Simulation summary

Nb2MoNi (P4/mmm), Ta substituting for Nb, 1 in 16 / r2SCAN (remark: doubtful: the result may have an error that comes from the set-up or the analysis) / substitution energy: -0.32 eV
MoW3Se5Te3 (P1, no. 1), neutral Se vacancy (V_Se) (site 2 of 5), vs. pure elements, 24 atoms/cell / r2SCAN+rVV10 / formation energy: 3.42 eV
AlGaZnSc (Pmmm, no. 47) / LDA / density of states within about 0.4 eV of the Fermi level: 0.326 states/eV per atom
Bi3AsSe2 (C2/c) / HSE06 (remark: doubtful: it includes the strain energy of another functional's geometry) / formation energy: -0.07 eV per atom
PdBi2 (Pa-3, no. 205), neutral Bi vacancy (V_Bi), supercell of 24 atoms / HSE12 / density of states within about 0.4 eV of the Fermi level: 0.401 states/eV per atom
Cu3SrGe2 (C2/m, no. 12), (100) face, 7.1 Å thin film / HSE06 (remark: doubtful) / density of states within about 0.2 eV of the Fermi level: 0.346 states/eV per atom
InPdPtY (P63mc, no. 186), substitutional Sr impurity at the Y site (Sr_Y), 1 out of 8 / PET-MAD-S 1.6 (machine-learned potential) / substitution energy: 1.30 eV
PbNbO3 (Pm-3m), In substituting for Pb, 25% In / rSCAN / density of states within about 0.4 eV of the Fermi level: 0.280 states/eV per atom
GaAuSe2 (I-42m, no. 121) / PBEsol / hole mass (harmonic mean over directions): 0.500 m_e / shear modulus (Hill average): 9.30 GPa / Young's modulus (Hill average): 25.25 GPa / elastic constant C11: 54.17 GPa / elastic constant C12: 47.66 GPa
Ni2Zr3Sc2 (C2/m, no. 12), (001) face, 15.0 Å thin film / HSE06 (remark: doubtful: it includes the strain energy of another functional's geometry) / surface energy: 1.79 J/m²
Pd3Ta (P21/m, no. 11), (100) face, 9.5 Å thin film / r2SCAN / work function: 4.78 eV
BaSrTaNbO6 (F-43m) / r2SCAN / density: 7.321 g/cm³ / mean distance to the nearest neighbour: 2.195 Å / lattice constant a: 8.142 Å / mean distance from Ba to its 12 nearest neighbours: 2.879 Å / mean distance from Sr to its 12 nearest neighbours: 2.879 Å
magnesium metasilicate perovskite, substitutional Mo impurity at the Mg site (Mo_Mg), 1 out of 8 / AM05 / calculated gap between filled and empty levels: 1.287 eV
Pd2SrGeP (I4mm, no. 107), substitutional Li impurity at the Pd site (Li_Pd), 1 out of 10 / HSE06 / substitution energy: 0.22 eV
Ga4AuAgPt2 (Pm, no. 6) / HSE06 / calculated band gap: 0.00 eV
InLa2SrN (P4/mmm, no. 123) / PBEsol / density of states within about 0.4 eV of the Fermi level: 0.627 states/eV per atom
Cd7MgSe4Te4 (P3m1, no. 156) / r2SCAN / calculated widest gap near the Fermi level: 0.703 eV / calculated gap between filled and empty levels: 0.703 eV
zinc-blende cadmium sulphide, substitutional Ge impurity at the S site (Ge_S), 1 out of 16 / OFR2 (remark: doubtful: it includes the strain energy of another functional's geometry) / substitution energy: 4.00 eV
WAlO4 (P21/c), (010) surface, 9.0 Å film / LDA / density of states within about 0.2 eV of the Fermi level: 0.423 states/eV per atom
Ta2WMo3N4 (P4mm), (110) surface, 4.2 Å film / HSE06 / calculated band gap: 0.00 eV
AlPd12Mg3 (P4/mmm, no. 123), neutral antisite Mg on the Pd sublattice (Mg_Pd) (site 5 of 5), vs. pure elements, 32 atoms/cell / PBEsol / formation energy: -0.94 eV
Sn2Si5 (P1, no. 1), substitutional Ge impurity at the Si site (Ge_Si) (site 7 of 10), 1 out of 20 / r2SCAN / lattice constant a: 4.053 Å / lattice constant b: 9.131 Å / lattice constant c: 10.02 Å / mean distance from the doped site to its 4 nearest neighbours: 2.439 Å / change in volume per atom: 0.452 %
Al7Au2Y3 (R-3m, no. 166) / MACE-MPA-0 (machine-learned potential) / formation energy: -0.58 eV per atom
Ni4CaB (P6/mmm, no. 191), substitutional Ga impurity at the B site (Ga_B), 1 out of 6 / HSE06 / density of states within about 0.4 eV of the Fermi level: 0.378 states/eV per atom
PdIrLa4Te2 (P2/m, no. 10), neutral La vacancy (V_La) (next to 1 Ir, 2 Pd and 3 Te), supercell of 32 atoms / r2SCAN / mean outward shift of the defect site's first shell of neighbours: -0.077 Å / largest shift of a host atom: 0.228 Å
NiTbSb2 (P4/nmm, no. 129), (100) face, 4.3 Å thin film / PBEsol / mean distance to the nearest neighbour: 2.649 Å / distance between the film's outermost nuclei: 3.228 Å / shortest distance between two atoms: 2.525 Å
Cs2Rh2NiS4 (Fmmm) / PBEsol / formation energy: -0.75 eV per atom
SnAg2BeSe4 (I-4, no. 82), (100) face, 8.8 Å thin film / PBEsol / electron affinity: 4.05 eV
In4PAs2Sb (P1), Si substituting for P, 1 in 4 / r2SCAN / calculated gap between filled and empty levels: 0.000 eV
2H-tungsten ditelluride / HSE06 / calculated widest gap near the Fermi level: 1.243 eV / calculated gap between filled and empty levels: 1.243 eV; vs measured: WTe2 (6-layer polytype, Pmn21): band gap 0.03 eV (film, doped, 2 layers, 10 K, ARPES)
CdMgS2 (Pna21, no. 33) / PET-OMAD-S (machine-learned potential) / volume: 23.6 Å³ per atom
Sr2SiGeF2 (Cm, no. 8) / r2SCAN (remark: doubtful) / electron effective mass: 0.30 electron masses